Calculated properties

CaRh3Ga2 in P6/mmm, no. 191
functional: PET-MAD-S 1.6 (machine-learned potential)
cell volume per atom: 17.1 A^3/atom

1T-PdSe2
functional: rVV10
cell volume per atom: 21.0 A^3/atom
experiment: PdSe2 (Pbca): volume = 21.20 Å³/atom (diffraction)

Ni2AuAgPb4 in P2/m
functional: DFT-PBEsol
cell volume per atom: 21.2 A^3/atom

CdI2-type HfS2
functional: rev-vdW-DF2
cell volume per atom: 21.9 A^3/atom

CeIrAl4Ga2 in P4/mmm
functional: rVV10
cell volume per atom: 18.9 A^3/atom

Sn3SeTe2 in I4/mmm, at 4 GPa
functional: DFT-r2SCAN
cell volume per atom: 28.5 A^3/atom

B2 CoFe, +0.8% [001] uniaxial strain
functional: rVV10
cell volume per atom: 11.7 A^3/atom
experiment: unstrained CoFe (Pm-3m): volume = 11.66 Å³/atom (diffraction)

Pt5Cu3 in R-3m, no. 166
functional: DFT-r2SCAN
cell volume per atom: 14.1 A^3/atom

TiNi2Ga in P4/mmm, no. 123
functional: MS1
cell volume per atom: 12.6 A^3/atom
experiment: TiNi2Ga (Fm-3m): volume = 12.71 Å³/atom (diffraction)

MoPtAu in Cmmm
functional: DFT-r2SCAN
cell volume per atom: 15.9 A^3/atom

KMgBiCl6 in P312, no. 149, at a pressure of 3 GPa
functional: DFT (LDA)
cell volume per atom: 24.6 A^3/atom

In5AlAs4Sb2 in P3m1, no. 156
functional: MS1
cell volume per atom: 29.8 A^3/atom

TiW2Mn in P4/nmm, +2.4% biaxial strain in the (001) plane
functional: LAK
cell volume per atom: 15.4 A^3/atom

LiLuS2 in R-3m, no. 166
functional: DFT-HSE06
cell volume per atom: 19.5 A^3/atom

LuAgMo2O8 in P-3m1, no. 164, at a pressure of 15 GPa
functional: DFT-HSE06
cell volume per atom: 14.0 A^3/atom

eriochalcite (H4CuO2Cl2)
functional: rev-vdW-DF2
cell volume per atom: 12.2 A^3/atom
experiment: volume = 12.57 Å³/atom (diffraction)